Computed values

compound & space group & system & measured & theory & result \\
\hline
lithium hydride (Li3H2) & P-3m1, No. 164 & - & - & r²SCAN+rVV10, from the optical spectrum & plasma energy of the free electrons 3.68 eV \\
rubidium sodium arsenide (Rb2NaAs) & Cmcm, No. 63 & - & - & HSE06 & net moment 0.00 μB per atom \\
potassium vanadium tungsten oxide (KVW3O12) & P1, No. 1 & treated as non-magnetic & - & r2SCAN & volume 15.6 Å³ per atom \\
CdIBr & P3m1 & - & - & r²SCAN+D4 & static permittivity 8.8 \\
TlSrPS4 & Pnma, No. 62 & - & - & r²SCAN+rVV10 & density 4.22 g/cm³; energy above competing phases 10 meV/atom; cohesive energy 3.97 eV/atom \\
KTi2Bi2H & P4/mmm & - & - & PBEsol & calculated band gap 0.00 eV \\
CrB-type strontium monogermanide & - & - & volume 28.46 Å³/atom (diffraction) & PBEsol & volume 27.9 Å³ per atom \\
MgAsH & Ama2, No. 40 & - & - & HSE06 & calculated least direct gap 2.46 eV \\
potassium zinc scandium selenide (KZnScSe3) & P2_1/m, No. 11 & - & - & HSE06 & calculated least direct gap 2.60 eV \\
CaHf(BO3)2 & R-3, No. 148 & - & - & PBEsol & net moment 0.00 μB per atom \\
irarsite (IrAsS) & P2_13, No. 198 & - & - & HSE06 & calculated least direct gap 2.89 eV \\
verneite (Na2Ca3Al2F14) & - & - & - & r2SCAN & electronic permittivity 1.99 \\
Sr2Ca3Ge3 & I-42m & - & - & r2SCAN & volume 29.6 Å³ per atom \\
Pt5PbGe & I4mm & - & - & r2SCAN & calculated band gap 0.00 eV \\
sodium thallium fluoride (Na3TlF6) & P-31c, No. 163 & - & - & r2SCAN & volume 15.1 Å³ per atom \\
scandium iron germanide (Sc4Fe7Ge6) & Im-3m, No. 229 & - & - & r2SCAN & volume 14.8 Å³ per atom \\
Tl5TaO5 & Cmc21 & - & - & r2SCAN & net moment 0.00 μB per atom \\
potassium mercury phosphide (K4HgP2) & R-3m, No. 166 & - & - & r²SCAN, of the electrons alone, at long wavelengths & birefringence 0.475; refractive index 2.111 \\
intermetallic SrRh3Ga2 & P6/mmm, No. 191 & - & - & isotropic Eliashberg theory in PBEsol & superconducting temperature by isotropic Eliashberg theory 2.6 K \\
half-Heusler TiIrAs & F-43m, No. 216 & temperature: 300 & - & r2SCAN & lattice thermal conductivity in its best direction at 300 K by the Boltzmann equation in r2SCAN 25.08 W/(m K); lattice thermal conductivity in its worst direction at 300 K by the Boltzmann equation in r2SCAN 25.08 W/(m K); ratio of the best direction's lattice thermal conductivity to the worst's at 300 K by the Boltzmann equation in r2SCAN 1.00; mean lattice thermal conductivity with one isotope of each element at 300 K by the Boltzmann equation in r2SCAN 25.44 W/(m K); mean width of the phonons, as a share of their frequency, at 300 K by the Boltzmann equation in r2SCAN 0.4 %; share of the lattice thermal conductivity that is tunnelling between modes at 300 K by the Boltzmann equation in r2SCAN 0.0 % \\
intermetallic Mo2ReTc & P4_2/mmc, No. 131 & - & - & r2SCAN & net moment 0.00 μB per atom \\
TlSCN & Pbcm & - & density 4.95 g/cm³ & r2SCAN & density 5.02 g/cm³; energy above competing phases 165 meV/atom; cohesive energy 4.37 eV/atom \\
phosphorus triiodide & P6_3, No. 173 & - & - & HSE06 & calculated least direct gap 2.75 eV \\
thenardite-type cadmium orthosilicate & - & - & - & r2SCAN & density 6.01 g/cm³; energy above competing phases -13 meV/atom; cohesive energy 4.67 eV/atom \\